Calculated properties

Calculations on PbGe3 (space group R-3m) with SOGGA yield a mean atomic volume of 26.7 Å³/atom.
With PET-OMAD-S (machine-learned potential), we obtain for intermetallic WV$_{2}$ (space group Fd$\bar{3}$m) (remark: without LO-TO splitting) a maximum zone-center phonon frequency (no LO-TO splitting) of 458 cm-1.
With rVV10, we obtain for SnHfS$_{2}$Te$_{2}$ (space group P3m1) a formation energy of -0.61 eV atom⁻¹.
With PET-OMAD-S (machine-learned potential), we obtain for In$_{2}$BP$_{3}$ (space group I$\bar{4}$m2) a mean atomic volume of 20.0 Å³/atom.
Calculations on SrLaPd2Sb2 (space group P-3m1) with vdW-DF yield an elastic stiffness c33 of 67.70 GPa, an elastic stiffness c44 of 23.04 GPa, an isotropic Poisson ratio (VRH) of 0.339, a longitudinal sound velocity v$_{l}$ (polycrystalline) of 3.583 km/s, a speed of sound (shear waves, polycrystal) of 1.767 km/s and a Debye characteristic temperature from elastic data of 194.5 K.
Calculations on HfPdGe (hafnium palladium germanide) (space group Pnma) with DFT-r2SCAN yield a shear modulus (VRH average) of 84.00 GPa, a modulus of elasticity (Hill average) of 216.5 GPa, a Γ-point frequency of the computational cell's topmost phonon branch of 248.6 cm-1, an isotropic Poisson ratio (VRH) of 0.289, a longitudinal sound velocity v$_{l}$ (polycrystalline) of 4.886 km/s and a speed of sound (shear waves, polycrystal) of 2.663 km/s.
With DFT (LDA), we obtain for 1T-vanadium(IV) sulfide (+2.4% uniaxial strain along [11-20], other dimensions held) (remark: doubtful) an energy difference ΔE with respect to the unstrained lattice of 5.755 meV atom⁻¹ and a σ$_{uniaxial}$ (tensile > 0) of 4.807 GPa.
Calculations on BeMgSi$_{2}$P$_{4}$ (space group I$\bar{4}$) with GLLB-SC yield a harmonic mean of the directional hole effective masses of 0.407 m₀.
With DFT-r2SCAN, we obtain for BiSb3O2Se4 (space group Cm) a mean atomic volume of 24.1 Å³/atom.
With r2SCAN-L, we obtain for intermetallic LuAg$_{2}$In (space group Fm$\bar{3}$m) (on the lattice of ScAg2In) a calculated E$_{gap}$ of 0.00 eV.
Calculations on GaBiSbInO$_{6}$ (space group R3) (at 2 GPa) with GW (G0W0 from HSE06) yield a calculated E$_{gap}$ of 4.58 eV.
With DFT-r2SCAN, we obtain for W2NiPt (space group Pmmm) (on the lattice of W2RuPt) a D(E) averaged from about 0.2 eV below to about 0.2 eV above E$_{F}$ of 0.853 states/eV per atom, a Fermi-surface average of v$_{F}$ of 3.196 10⁵ m/s, an intraband plasma frequency ω$_{p}$ (isotropic average) of 4.747 eV and a direction-averaged ρλ of 9.921 10⁻¹⁶ Ω m².
With DFT-r2SCAN, we obtain for intermetallic CaZnAl (space group Imma) a D(E) averaged from about 0.2 eV below to about 0.2 eV above E$_{F}$ of 0.390 states/eV per atom, an intraband plasma frequency ω$_{p}$ (isotropic average) of 5.280 eV and a direction-averaged ρλ of 13.68 10⁻¹⁶ Ω m².
Calculations on Ba2Sc2O5 (space group P4/mmm) with BLYP yield a formation energy of -3.30 eV atom⁻¹.
With PBEsol+SOC, we obtain for Na3VH6 (space group R-3) a D(E) averaged from about 0.2 eV below to about 0.2 eV above E$_{F}$ of 0.705 states/eV per atom, a maximum site-projected spin moment of 1.740 μB and a largest orbital moment magnitude on any atom of 0.081 μB.
Calculations on LuRbO$_{2}$ (lutetium rubidium oxide) (space group R$\bar{3}$m) with DFT-r2SCAN yield a mean atomic volume of 18.6 Å³/atom. When it is measured, the volume is 15.98 Å³/atom (diffraction).
With LAK, we obtain for GaAlBAs3 (space group Imm2) a mean atomic volume of 20.3 Å³/atom.
Calculations on Zn$_{2}$CdMgTeS$_{3}$ (space group Cm) with DFT-PBEsol yield a formation energy of -0.78 eV atom⁻¹.
Calculations on CsLiMnTe$_{2}$ (cesium lithium manganese telluride) (space group I$\bar{4}$m2) with LAK (remark: not the ground state) yield a harmonic mean of the directional hole effective masses of 0.536 m₀ and a maximum site-projected spin moment of 4.414 μB.
With SevenNet-0 (machine-learned potential), we obtain for ZrRuFeSi (zirconium ruthenium iron silicide) (space group F$\bar{4}$3m) an elastic stiffness c11 of 229.1 GPa, an elastic stiffness c12 of 163.0 GPa and an elastic stiffness c44 of -10.89 GPa.
Calculations on fcc calcium metal (space group Fm$\bar{3}$m) (-1.5% uniaxial strain along [111]) with SCAN yield a D(E) averaged from about 0.2 eV below to about 0.2 eV above E$_{F}$ of 1.160 states/eV per atom, a Fermi-surface average of v$_{F}$ of 4.378 10⁵ m/s, an intraband plasma frequency ω$_{p}$ (isotropic average) of 4.639 eV, a bare in-plane plasma frequency ω$_{p}$,ab of 4.596 eV, an unscreened plasma frequency along c of 4.723 eV and a direction-averaged ρλ of 12.50 10⁻¹⁶ Ω m².
Calculations on SrYZn4 (space group Immm) with DFT-PBEsol yield a wavenumber of the lowest-lying optical phonon at the Brillouin zone centre (negative if imaginary) of -41.73 cm-1.
Calculations on intermetallic BaRhAl$_{2}$ (space group R$\bar{3}$m) with DFT-r2SCAN (remark: doubtful) yield a bare in-plane plasma frequency ω$_{p}$,ab of 5.819 eV and an unscreened plasma frequency along c of 1.918 eV.
Calculations on CaB$_{2}$HfO$_{6}$ (space group R$\bar{3}$c) with DFT-r2SCAN yield a mean atomic volume of 11.3 Å³/atom.
Calculations on SnCdAsSb (space group R3m) (+4.5% uniaxial strain along [0001]) with BLYP yield a D(E) averaged from about 0.2 eV below to about 0.2 eV above E$_{F}$ of 0.104 states/eV per atom, an energy difference ΔE with respect to the unstrained lattice of 9.342 meV atom⁻¹ and a σ$_{uniaxial}$ (tensile > 0) of 1.721 GPa.
With vdW-DF-cx, we obtain for In2GaAs3 (space group P3m1) (remark: doubtful: it includes the strain energy of another functional's geometry) a formation energy of -0.18 eV atom⁻¹.
With vdW-DF2, we obtain for bct indium metal (+1.6% uniaxial strain along [110]) a D(E) averaged from about 0.2 eV below to about 0.2 eV above E$_{F}$ of 0.665 states/eV per atom, a Fermi-surface average of v$_{F}$ of 10.57 10⁵ m/s, an intraband plasma frequency ω$_{p}$ (isotropic average) of 7.926 eV and a direction-averaged ρλ of 9.150 10⁻¹⁶ Ω m². When unstrained In (I4/mmm) is measured, the plasma energy is 10.9 eV (unrestricted Drude plus two-Lorentz fit).
With DFT (LDA), we obtain for Ni$_{4}$GeSi (space group P4/mmm) a D(E) averaged from about 0.2 eV below to about 0.2 eV above E$_{F}$ of 0.403 states/eV per atom.
Calculations on Ga2Te5 (space group I4/m) (+2.25% uniaxial strain along [100]) with DFT-HSE06 yield a calculated minimum direct band gap of 1.763 eV, an energy difference ΔE with respect to the unstrained lattice of 1.691 meV atom⁻¹ and a σ$_{uniaxial}$ (tensile > 0) of 0.713 GPa. In the lab, Ga2Te5 (I4/m) shows a smallest direct gap of 1.36 eV (film, optical absorption corrected for scattering).
With DFT-PBEsol, we obtain for intermetallic Ti$_{5}$Mo$_{3}$ (space group Cmmm) a D(E) averaged from about 0.2 eV below to about 0.2 eV above E$_{F}$ of 1.315 states/eV per atom, a shear modulus (VRH average) of 39.58 GPa, a modulus of elasticity (Hill average) of 109.8 GPa, an isotropic Poisson ratio (VRH) of 0.387, a longitudinal sound velocity v$_{l}$ (polycrystalline) of 5.539 km/s and a speed of sound (shear waves, polycrystal) of 2.381 km/s.
Calculations on CaInO6I (space group P312) with B3LYP yield a wavenumber of the lowest-lying optical phonon at the Brillouin zone centre (negative if imaginary) of 102.8 cm-1.
With DFT-HSE06, we obtain for Rh2LiSi2 (space group P4/mbm) a mean atomic volume of 13.2 Å³/atom.